DFT results

- N₂TaTi (R-3m): r2SCAN, from the Fermi surface mean plasma frequency 8.95 eV
- InO (Pm-3m): r2SCAN, from the Fermi surface mean plasma frequency 5.99 eV
- Ag5Zn4Al (P4/mmm): r2SCAN, from the Fermi surface mean plasma frequency 8.18 eV
- Nb₅Se₄ (I4/m): r2SCAN+rVV10, from the Fermi surface mean plasma frequency 3.12 eV
- Rh₄SbSn (Pmn2₁): r2SCAN, from the Fermi surface mean plasma frequency 2.63 eV
- B₄MgV (P6/mmm): r2SCAN, from the Fermi surface mean plasma frequency 3.75 eV
- MgNiAl3 (P21/m): r2SCAN, from the Fermi surface mean plasma frequency 5.81 eV
- CaPd₄Si₃ (P2₁/m): r2SCAN, from the Fermi surface mean plasma frequency 3.60 eV
- Ca₂RhSr (Pnma): r2SCAN, from the Fermi surface mean plasma frequency 2.47 eV
- NNb (Fm-3m): r2SCAN, from the Fermi surface mean plasma frequency 9.72 eV; vs experimental value: NNb (Fm-3m): plasma energy = 8.89 eV (film, Drude-Lorentz fit to a published dielectric function)
- InHf3N2 (P-6m2): r2SCAN, from the Fermi surface mean plasma frequency 3.26 eV
- Ag₂Te₃ (Fdd2): r2SCAN+rVV10, from the Fermi surface mean plasma frequency 2.86 eV
- Sb₂Sc₃Se (Immm): r2SCAN, from the Fermi surface mean plasma frequency 3.63 eV
- Al₄PdTi₃ (P4/mmm): r2SCAN, from the Fermi surface mean plasma frequency 3.93 eV
- InTi3N2 (P63/mmc): r2SCAN, from the Fermi surface mean plasma frequency 2.82 eV
- NbPd2Te3 (P21/m): r2SCAN+rVV10, from the Fermi surface mean plasma frequency 2.26 eV